Computed values

compound; space group; system; theory; result; experiment
Cd4Zn2S5Te; P3m1; neutral S vacancy (site 2 of 5), 36-atom cell; HSE; "theoretical largest energy gap near the Fermi level 1.211 eV; theoretical energy separation between the highest filled and lowest empty states 1.211 eV"; -
RbH3O2; No. 9; phosphorus-for-oxygen substitution (3-fold site), sublattice concentration 1/12; GGA-PBEsol; "theoretical largest energy gap near the Fermi level 2.669 eV; theoretical energy separation between the highest filled and lowest empty states 0.273 eV"; -
VAgF6; No. 12; -; DD-RSH-CAM; "theoretical largest energy gap near the Fermi level 3.646 eV; theoretical energy separation between the highest filled and lowest empty states 3.646 eV"; -
HfY2O5; No. 15; -; HSE; "theoretical largest energy gap near the Fermi level 6.247 eV; theoretical energy separation between the highest filled and lowest empty states 6.247 eV"; -
Ga2Sr3P4; No. 15; germanium-for-gallium substitution, sublattice concentration 1/8; vdW-DF3-opt1; "theoretical largest energy gap near the Fermi level 0.615 eV; theoretical energy separation between the highest filled and lowest empty states 0.000 eV"; -
NbTaK2O6; No. 107; -; MS1; "theoretical largest energy gap near the Fermi level 2.124 eV; theoretical energy separation between the highest filled and lowest empty states 2.124 eV"; KTa0.5Nb0.5O3 (alloy): band gap 3.6 eV
β-RbCO2; -; -; HSE12s; "theoretical largest energy gap near the Fermi level 5.031 eV; theoretical energy separation between the highest filled and lowest empty states 5.031 eV"; -
ZnBaP2O7; No. 2; gallium-for-zinc substitution, sublattice concentration 1/4; r²SCAN; "theoretical largest energy gap near the Fermi level 3.021 eV; theoretical energy separation between the highest filled and lowest empty states 1.199 eV"; -
Zn4SSe3; No. 115; arsenic-for-selenium substitution (site 2 of 2), sublattice concentration 1/12; HSE; "theoretical largest energy gap near the Fermi level 1.819 eV; theoretical energy separation between the highest filled and lowest empty states 0.000 eV; largest atomic spin magnetic moment 0.275 μ_B"; -
PoI4; P-1; Se substituting for I (2-fold site), 1 in 24; rVV10; "theoretical largest energy gap near the Fermi level 1.008 eV; theoretical energy separation between the highest filled and lowest empty states 0.093 eV"; -
Ag4Rb2S3; No. 12; arsenic-for-sulfur substitution (site 2 of 3), sublattice concentration 1/12; r²SCAN; "theoretical largest energy gap near the Fermi level 0.388 eV; theoretical energy separation between the highest filled and lowest empty states 0.000 eV"; -
wurtz-stannite ZnCu2SiS4; -; -; B1WC; "theoretical largest energy gap near the Fermi level 2.522 eV; theoretical energy separation between the highest filled and lowest empty states 2.522 eV"; band gap 2.94 eV (orthorhombic, wurtzite-derived)
AlGaS3; No. 155; neutral sulfur vacancy (site 1 of 2), supercell of 70 atoms; r²SCAN; "theoretical largest energy gap near the Fermi level 1.544 eV; theoretical energy separation between the highest filled and lowest empty states 1.544 eV"; -
rhombohedral double perovskite TaBiBa2O6; -; sodium-for-bismuth substitution, sublattice concentration 1/4; GGA-PBEsol; "theoretical largest energy gap near the Fermi level 2.437 eV; theoretical energy separation between the highest filled and lowest empty states 0.000 eV"; TaBiBa2O6 (R-3): band gap 3.2 eV (film, 40 nm, optical absorption)
Cu2NaKTe2; No. 164; -; PBEsol+D3(BJ); "theoretical largest energy gap near the Fermi level 0.586 eV; theoretical energy separation between the highest filled and lowest empty states 0.586 eV"; -
CuAg2PS4; No. 82; -; DFT-LDA; "theoretical largest energy gap near the Fermi level 0.962 eV; theoretical energy separation between the highest filled and lowest empty states 0.962 eV"; -
Zn3Cd2Be2S7; No. 8; -; evGW@r²SCAN; "theoretical largest energy gap near the Fermi level 3.724 eV; theoretical energy separation between the highest filled and lowest empty states 3.724 eV"; -
BiLa2O5; No. 1; neutral oxygen vacancy (site 4 of 5), supercell of 32 atoms; PBEsol0; "theoretical largest energy gap near the Fermi level 3.172 eV; theoretical energy separation between the highest filled and lowest empty states 3.172 eV"; -
Al7GaAs4Sb4; No. 160; -; M05-2X; "theoretical largest energy gap near the Fermi level 3.217 eV; theoretical energy separation between the highest filled and lowest empty states 3.217 eV"; -
RhF3; Fd-3m; -; MS-PBEl; "theoretical largest energy gap near the Fermi level 1.443 eV; theoretical energy separation between the highest filled and lowest empty states 1.443 eV"; -
ZnAuRbS2; No. 67; neutral zinc on the gold site, supercell of 30 atoms; r²SCAN+D3(BJ)-ATM; "theoretical largest energy gap near the Fermi level 1.845 eV; theoretical energy separation between the highest filled and lowest empty states 0.000 eV"; -
MnK2GeF6; No. 148; -; HSE; "theoretical largest energy gap near the Fermi level 4.073 eV; theoretical energy separation between the highest filled and lowest empty states 4.073 eV; largest atomic spin magnetic moment 4.434 μ_B"; -
BiCdCsBr6; No. 149; mercury-for-cadmium substitution, sublattice concentration 1/6; SCAN+rVV10; "theoretical largest energy gap near the Fermi level 2.996 eV; theoretical energy separation between the highest filled and lowest empty states 2.996 eV"; -
Mg3BN3; No. 123; copper-for-boron substitution, sublattice concentration 1/8; HSE; "theoretical largest energy gap near the Fermi level 1.849 eV; theoretical energy separation between the highest filled and lowest empty states 0.000 eV; total magnetization of the cell 2 μ_B; largest atomic spin magnetic moment 0.251 μ_B"; -